First-principles data

Task: estimate the MEAM (force field) result for L1₁-ordered PtCu (under biaxial strain of +3% in the (11$\bar{2}$0) plane) (remark: without LO-TO splitting).
Answer: highest Γ-point phonon frequency 142 1/cm

Task: estimate the HSE result for CuAl$_{3}$As$_{2}$Se$_{2}$ in P$\bar{4}$m2.
Answer: computed E$_{g}$^dir 2.070 eV

Task: estimate the r²SCAN result for L12 CrPd$_{3}$ (remark: not the ground state; without LO-TO splitting).
Answer: highest Γ-point phonon frequency 219 1/cm

Task: estimate the HSE result for Ga4Bi3As in R3m.
Answer: computed band gap 0.0 eV

Q: What does HSE give for NaGdSe2 in R-3m?
A: The maximum atom-resolved spin moment is 7.035 μ_B.

Q: What does r²SCAN give for GaIn$_{4}$N$_{5}$ in I4/m?
A: The bulk modulus B is 192 GPa.

In experiments on Bi2OS2 (P4/nmm), the optical gap is 0.99 eV (from a Tauc plot that assumes a direct transition, at an unstated temperature, by diffuse reflectance, on a powder).
Q: What does GGA-PBEsol give for Bi$_{2}$OS$_{2}$ in Ibam (+4.5% shear deformation between [100] and [001])?
A: The computed band gap is 1.2 eV.

Task: estimate the r²SCAN result for Au$_{3}$Ag$_{2}$ in C2/m.
Answer: lattice parameter a 9.627 Å, unit-cell parameter b 2.912 Å, c-axis lattice parameter 7.127 Å, ρ$_{calc}$ 15.38 g/cc, mean distance to the closest neighbouring atom 2.895 Å and interaxial angle β in the conventional cell 119.3 degrees

Task: estimate the GGA-PBEsol result for Ni9In2Sb in P-3m1.
Answer: E$_{f}$ -0.1 eV/atom

Task: estimate the GGA-PBEsol result for NbVPd2 in P4/mmm (on the lattice of TaNbPd2).
Answer: wavenumber of the lowest-lying optical phonon at the Brillouin zone centre (negative if imaginary) 89.93 1/cm

Q: What does GFN1-xTB (tight binding) give for Ga$_{5}$AlP$_{4}$As$_{2}$ in P3m1?
A: The wavenumber of the lowest-lying optical phonon at the Brillouin zone centre (negative if imaginary) is 33.20 1/cm.

Task: estimate the HSE result for Cu$_{2}$HgIn$_{2}$Se$_{4}$S in Cm.
Answer: electron effective mass m* 0.07 m_e

Task: estimate the r²SCAN result for double perovskite strontium aluminum niobate (+1.6% strain along [110], no Poisson relaxation) (remark: without LO-TO splitting).
Answer: highest Γ-point phonon frequency 831 1/cm

Q: What does r²SCAN+rVV10 give for HgMg$_{4}$S$_{2}$Te$_{3}$ in R3m?
A: The computed band gap is 0.8 eV.

Task: estimate the GGA-PBEsol result for K$_{2}$Zn$_{2}$STe$_{2}$ in C2/m.
Answer: m$_{h}$* (harmonic average over directions) 0.437 m_e, polycrystalline shear modulus in the Voigt-Reuss-Hill approximation 11.28 GPa, VRH Young's modulus 29.05 GPa, highest Gamma-point phonon wavenumber of the calculated cell 355.6 1/cm, Poisson's ratio (Hill) 0.288 and longitudinal wave velocity of the polycrystalline aggregate 3.052 km s⁻¹

Q: What does HSE12s give for InGaSb$_{2}$O$_{8}$ in P$\bar{1}$?
A: The bulk modulus B is 215 GPa.

Task: estimate the GFN1-xTB (tight binding) result for Sn2GeSi in Pmm2 (at 1 GPa).
Answer: cell volume per atom 27 Å^3/atom

Task: estimate the mBEEF result for ScPdAuZn in F$\bar{4}$3m.
Answer: density of states within about 0.2 eV of the Fermi energy 0.433 states/eV per atom and mean Fermi speed 7.571 10⁵ m/s

Task: estimate the GGA-PBEsol result for SrPbCl4 in P4/mmm.
Answer: cell volume per atom 28 Å^3/atom

In experiments on ScAlO3 (Pnma), the volume is 9.30 Å³/atom (diffraction).
Task: estimate the r²SCAN result for scandium aluminate in R32.
Answer: cell volume per atom 10 Å^3/atom

Task: estimate the LDA result for NiAgTe in F$\bar{4}$3m.
Answer: E$_{f}$ -0.1 eV/atom

Q: What does GGA-PBEsol give for MoNi in Pmma?
A: The density of states within about 0.2 eV of the Fermi energy is 0.893 states/eV per atom and the mean Fermi speed is 3.245 10⁵ m/s.

Task: estimate the r²SCAN result for Sr3OS2 in P-3m1.
Answer: E$_{f}$ -2.5 eV/atom

Task: estimate the MS-B86bl result for yttrium trialuminide in R$\bar{3}$m.
Answer: cell volume per atom 19 Å^3/atom